First-principles data

F7 Sm1 Zr1 [P2_1, No. 4]
functional: DFT-r2SCAN
refractive index for light polarized at θ = 77° from z and φ = 0° from x: 1.486
n (E ∥ b): 1.490
refractive index nc (E ∥ c): 1.497

Ag2 Al2 S1 Te3 [C2, No. 5]
functional: r2SCAN and r2SCAN+rVV10
refractive index for light polarized at θ = 88° from z and φ = 180° from x: 2.622
refractive index for light polarized at θ = 2° from z and φ = 0° from x: 2.685
n (E ∥ b): 2.687

defect chalcopyrite MgGa2Se4
functional: r2SCAN and r2SCAN+rVV10
ordinary index of refraction no (E ⊥ c): 2.409
refractive index nc (E ∥ c): 2.474

Ag2 Ge1 O6 Te1 [R3, No. 146]
functional: DFT-r2SCAN
ordinary index of refraction no (E ⊥ c): 2.093
refractive index nc (E ∥ c): 2.088

B3 H11 Li1 N1 [Cc, No. 9]
functional: DFT-r2SCAN
refractive index for light polarized at θ = 35° from z and φ = 180° from x: 1.534
n (E ∥ b): 1.535
refractive index for light polarized at θ = 55° from z and φ = 0° from x: 1.552

Mo1 Te2 [P-6m2, No. 187]
functional: DFT-r2SCAN
ordinary index of refraction no (E ⊥ c): 4.256
refractive index nc (E ∥ c): 2.653
experimental value: Mo1 Te2 (2H, P63/mmc): refractive index = 4.84 (at 1550 nm, in the basal plane, spectroscopic ellipsometry), refractive index = 3.3 (at 1550 nm, along c, spectroscopic ellipsometry)

Ag3 S3 Se1 V1 [R3m, No. 160]
functional: DFT-r2SCAN
ordinary index of refraction no (E ⊥ c): 2.405
refractive index nc (E ∥ c): 2.348

Al1 In1 P2 Se8 [P222, No. 16]
functional: DFT-r2SCAN
refractive index na (E ∥ a): 2.276
n (E ∥ b): 2.269
refractive index nc (E ∥ c): 2.212

SrMgF4 [Cmc21]
functional: DFT-r2SCAN
refractive index na (E ∥ a): 1.458
n (E ∥ b): 1.434
refractive index nc (E ∥ c): 1.451

delta-GaSe [P63mc]
functional: DFT-r2SCAN
ordinary index of refraction no (E ⊥ c): 2.719
refractive index nc (E ∥ c): 2.384
experimental value: GaSe (phase not stated): refractive index = 2.787 (at 10600 nm, in the basal plane), refractive index = 2.54 (single crystal, at 1152.3 nm, along c)

ordered Mg0.5Cd0.5S [P-4m2, No. 115]
functional: DFT-r2SCAN
ordinary index of refraction no (E ⊥ c): 2.128
refractive index nc (E ∥ c): 2.119

ordered Cd0.8Zn0.2Se [R3m, No. 160]
functional: DFT-r2SCAN
ordinary index of refraction no (E ⊥ c): 2.557
refractive index nc (E ∥ c): 2.565

In1 Mg2 N4 Ta1 [I-42m, No. 121]
functional: DFT-r2SCAN
ordinary index of refraction no (E ⊥ c): 2.358
refractive index nc (E ∥ c): 2.175

ordered Cd0.2Zn0.8Te [P3m1, No. 156]
functional: r2SCAN and r2SCAN+rVV10
ordinary index of refraction no (E ⊥ c): 2.745
refractive index nc (E ∥ c): 2.788

Mg4TeSe2S [P-4m2]
functional: DFT-r2SCAN
ordinary index of refraction no (E ⊥ c): 2.093
refractive index nc (E ∥ c): 2.094

Sr4SnS5 [I4]
functional: r2SCAN and r2SCAN+rVV10
ordinary index of refraction no (E ⊥ c): 2.300
refractive index nc (E ∥ c): 2.382